Computed values

DFT (r2SCAN) run on HfSSe, ultrathin sheet (remark: doubtful) finished: ionization energy = 5.98 eV
PET-OMat-S+D3(BJ) (machine-learned potential) run on hexagonal silica (space group P6₂22, hexagonal), biaxially strained by -1% in the (0001) plane finished: volume = 13.7 Å³/atom; vs lab value: unstrained SiO2 (P6222): volume = 13.23 Å³/atom (diffraction)